First-principles data

Calculations on RbTlRhF6 (P312) with r²SCAN shifted to the HSE06 gap yield an ordinary-ray index of refraction at a wavelength of 589 nm of 0.52 and a refractive index along the c axis at 589 nm of 1.64.

With r²SCAN+rVV10, we obtain for Sr5Sb2O2 (Ima2) a hull distance of 69 meV/atom, an atomization energy per atom of 4.38 eV per atom, a density ρ of 4.51 g/cm3 and a ΔE_f with SOC of -2.042 eV per atom.

With r²SCAN shifted to the HSE06 gap, we obtain for LiTlPtF6 (P-31c) a lowest photon energy with direct absorption coefficient α_dir ≥ 1 μm⁻¹ of 4.18 eV, a calculated absorption onset relative to the band gap of 0.04 eV, a lowest photon energy with direct absorption coefficient α_dir ≥ 10 μm⁻¹ of 4.29 eV, an α_direct at λ = 589 nm of 0.00 per μm and an ideal PCE at 0.5 μm absorber thickness (direct transitions only) of 0.0 %.

With r²SCAN+U shifted to the HSE06 gap, we obtain for Ruddlesden-Popper Sr3Mn2O7 a static refractive index n(0) of 2.35, a high-frequency relative permittivity of 5.54, an index of refraction n for 589 nm light of 2.58, a zero-frequency electronic birefringence Δn(0) of 0.011, a 589 nm birefringence of 0.109 and a lowest photon energy with direct absorption coefficient α_dir ≥ 1 μm⁻¹ of 2.43 eV.

With r²SCAN+rVV10, we obtain for Ba3ScBi3 (Cmce) an average volume of barium atoms by Bader partitioning of 32.8 Å3, an average volume of scandium atoms by Bader partitioning of 13.9 Å3 and an average volume of bismuth atoms by Bader partitioning of 60.9 Å3.

With r²SCAN, we obtain for CaAl2Ge2 (P-3m1) an average volume of calcium atoms by Bader partitioning of 14.3 Å3, an average volume of aluminum atoms by Bader partitioning of 9.0 Å3 and an average volume of germanium atoms by Bader partitioning of 37.6 Å3.

With r²SCAN+rVV10, we obtain for KNa2MnS4 (I-42m) a shortest Mn–S bond length of 2.11 Å, a shortest Na–S bond length of 2.72 Å and a shortest K–S bond length of 3.31 Å.

With r²SCAN, we obtain for Mg6RuTe2 (P-62m) a plasma frequency of 1.71 eV, a v_F,rms of 3.62 ×10⁵ m/s, a resistivity–mean free path product (ρλ) of 64.9 ×10⁻¹⁶ Ω m², a plasma frequency along the direction where it is lowest of 1.68 eV, a ħω_p (max) of 1.75 eV and an electrical resistivity times electron mean free path (ρ·λ) for transport along the best axis of 64.9 ×10⁻¹⁶ Ω m².

With r²SCAN+rVV10, we obtain for Ga2SbS4 (I4/m) a shortest Ga–S bond length of 2.29 Å and a shortest Sb–S bond length of 2.77 Å.

Calculations on NbCuSi (I4/mmm) with r²SCAN yield a volume per atom of 13.9 Å³/atom.

Calculations on PdSnSe2 (Pmn21) with r²SCAN yield a lightness (L*) of 75, an a* (CIELAB colour) of 0.00, a colour coordinate b* of -3 and a C* (CIELAB color) of 3.

With r²SCAN, we obtain for PrFeSi2 (Cmcm) a volume per atom of 18.1 Å³/atom. Experiment gives PrFeSi2 (Cmcm) a volume of 17.55 Å³/atom (diffraction).